DFT results

formula  symmetry  case  experiment  method  remark  result
InB2N2P  P3m1, trigonal  -  -  SCAN  -  average volume per atom 11.0 A^3/atom
HfBaGe  P4/nmm, tetragonal  -  -  MACE-MPA-0 (machine-learned potential)  -  average volume per atom 34.9 A^3/atom
GaInPAs  P3m1, trigonal  -2% uniaxial strain along [0001]  -  PBE  -  elastic strain energy 3.910 meV atom⁻¹; axial stress under uniaxial loading (tensile positive) -2.455 GPa
GaGdO3  C2/m, monoclinic  -  -  SevenNet-l3i5 (machine-learned potential)  -  average volume per atom 13.3 A^3/atom
CuAg3I4  P-43m, cubic  +2.4% biaxial strain in the (110) plane, other dimensions held  -  HSE03  -  calculated Eg 2.17 eV
SnSi7Ge8  Cm  -2.4% biaxial strain in the (100) plane  -  GFN1-xTB (tight binding)  -  elastic strain energy 13.60 meV atom⁻¹; ⟨σ∥⟩ (tension positive) -3.955 GPa
PdIn  Pm-3m  at 5 GPa  PdIn (B2, Pm-3m) at ambient pressure: band gap 0 eV (a metal, no gap)  PBE  -  calculated Eg 0.00 eV
Ti3ZrSi2Ge2  Pm, monoclinic  -  -  PBE  doubtful: it includes the strain energy of another functional's geometry  E_f -0.68 eV/atom
SrPbGe2O6  P4/mmm  +0.75% uniaxial strain along [001]  -  PBEsol  -  lattice parameter a 5.390 Å; unit-cell parameter c 3.853 Å; ρ_calc 7.952 g/cm^3; mean nearest-neighbour distance 2.067 Å; d_min(Sr–first shell) 2.689 Å; longest Sr bond length in the first coordination shell 2.695 Å
GeAl2SnO6  R3  -  -  MACE-MPA-0 (machine-learned potential)  -  elastic stiffness c44 56.92 GPa; ν_VRH 0.300; longitudinal sound speed in the polycrystalline material 6.714 km s⁻¹; isotropic aggregate VS 3.586 km s⁻¹; Debye temperature ΘD from the average sound velocity 538.7 K
ordered Zr0.5Ti0.5O2  C2/m, monoclinic  -1.5% biaxial strain in the (001) plane, other dimensions held  -  PBEsol  doubtful  direction-averaged hole mass mh (harmonic mean) 1.980 m0
Sb4S3Se3  Pm  +0.5% uniaxial strain along [010]  -  PBE+D3(BJ)  -  average electron effective mass 0.46 m0
rutile GeO2  P42/mnm  -  volume 9.20 Å³/atom (diffraction)  PBEsol  -  average volume per atom 9.4 A^3/atom
ordered HgBr0.5I0.5  I4mm, tetragonal  +3% biaxial strain in the (110) plane, other dimensions held  -  PBEsol  -  calculated min. direct gap 2.138 eV
MnNbO2S2  Pm  at 8 GPa  -  PW91  doubtful  average volume per atom 14.1 A^3/atom
NbMo3C2N2  P3m1  -0.8% uniaxial strain along [11-20]  -  PBEsol  -  near-Fermi-level density of states (DOS, window half-width ≈ 0.2 eV) 0.331 states/eV per atom; elastic strain energy 1.148 meV atom⁻¹; axial stress under uniaxial loading (tensile positive) -4.312 GPa
ZrNCl  -  two-dimensional (2D) nanosheet, +1.5% uniaxial strain in its plane, at right angles to a shortest lattice vector, other dimensions held  -  LDA  -  elastic strain energy 2.091 meV atom⁻¹; uniaxial membrane stress (negative in compression) 2.394 N/m
Ti2SrBaO6  R3m, rhombohedral  -1.6% biaxial strain in the (0001) plane  -  rigid-ion Morse (force field)  doubtful  average volume per atom 12.2 A^3/atom
Ta2LiNaO6  R3, rhombohedral  +1.5% uniaxial strain along [1-100]  -  PBEsol  doubtful  average electron effective mass 0.84 m0
zinc-blende InN  -  -  -  PBE  -  polycrystalline shear modulus in the Voigt-Reuss-Hill approximation 50.35 GPa; polycrystalline Young's modulus (Hill) 131.7 GPa; elastic stiffness c11 151.4 GPa; elastic stiffness c12 95.30 GPa; elastic stiffness c44 74.50 GPa; ν_VRH 0.307
ordered Sn0.25Ge0.75Te  C2/m, monoclinic  +0.8% uniaxial strain along [001]  -  PBEsol  -  elastic strain energy 0.374 meV atom⁻¹; axial stress under uniaxial loading (tensile positive) 0.583 GPa
Heusler InNi2Ti  -  -  a = 6.098 Å (X-ray diffraction)  r²SCAN  -  lattice parameter a 6.072 Å; ρ_calc 8.310 g/cm^3; mean nearest-neighbour distance 2.629 Å; d_min(In–first shell) 2.629 Å; longest In bond length in the first coordination shell 2.629 Å
WSiC2  P3m1, trigonal  -  -  r²SCAN  doubtful: the average over energy may be far from the value at the Fermi level itself, and can even change the other way  near-Fermi-level density of states (DOS, window half-width ≈ 0.2 eV) 0.334 states/eV per atom
Mo2Ta2O11  R-3m, rhombohedral  -  -  PBE+D3(BJ)  -  average volume per atom 15.7 A^3/atom